DFT results

formula; space group; system; observed; method; remark; result
monoclinic TiSnS4; C2/m; -; -; optB88-vdW; -; volume 21.9 Å³ per atom
zinc blende SiGe; -; -; -; PBE; doubtful; enthalpy of mixing ΔH_mix with respect to pure Fd-3m germanium and Fd-3m silicon 31.83 meV per atom
In4GaP3As2; Cm; -; -; MACE-MPA-0 (machine-learned potential); -; volume 26.8 Å³ per atom
half-Heusler ZrCoSb; -; Pb at the Sb position (Pb_Sb), substitution level 1/8; -; AM05; doubtful; "total spin moment per cell 0.233 μB; highest spin moment of any atom 0.024 μB"
HfZrVSe6; -; sheet; -; MS2; -; net spin moment 0.14 μB/atom
orthorhombic WMoSe4; Pmma; sheet, 1L; -; LDA; -; E_vac − E_CBM 3.96 eV
hexagonal Ni3Sn (0001) surface; -; 10.5 Å thick; bulk Ni3Sn (P63/mmc): band gap 0 eV (a metal, no gap); WC; -; theoretical bandgap energy 0.00 eV
monoclinic In2Ga4SeS5; Cm; sheet, 1L; -; PBE0@PBE; -; theoretical Eg (direct) 3.608 eV
orthorhombic InGa2As3 (1 0 0) surface; Imm2; 8.1 Å thick; -; SevenNet-l3i5 (machine-learned potential); -; γ_surf 0.49 J/m^2
trigonal WMoS2Te2; P3m1; -; -; HSEsol; -; theoretical electronic gap between occupied and empty levels 0.000 eV
ZrPt2Se3Te3; -; Sb at the Se position (Sb_Se) (next to 2 Pt and 1 Zr) in a sheet, 16.7% Sb doping; -; LDA; -; density of states within about 0.4 eV of the Fermi energy 0.240 states/eV per atom
orthorhombic HfTi2N3 (0 0 1) surface; Immm; 18.3 Å thick; -; PBEsol; -; theoretical bandgap energy 0.00 eV
hexagonal InGaSSe; P-6m2; -; -; PBE+D3(BJ); -; "cell length a 3.805 Å; c-axis lattice parameter 16.12 Å; density 4.859 g/cm³; average nearest-neighbor distance ⟨dNN⟩ 2.509 Å; mean Se–neighbor distance (3 nearest neighbors) 2.612 Å"
FePtPd2Ni2; C2; (100) surface, 6.5 Å film; -; r²SCAN; -; net spin moment 1.00 μB/atom
TaMoN2; P-3m1; (10-10) surface, 9.9 Å film; -; PBEsol; -; work function φ 4.33 eV
tetragonal Rb2HfI2Cl4; I4/mmm; -; -; PBE; -; "density 3.710 g/cm³; average nearest-neighbor distance ⟨dNN⟩ 2.860 Å; cell length a 7.724 Å; c-axis lattice parameter 11.18 Å; ⟨dNN⟩ for Cl 2.445 Å; ⟨dNN⟩ for I 2.895 Å"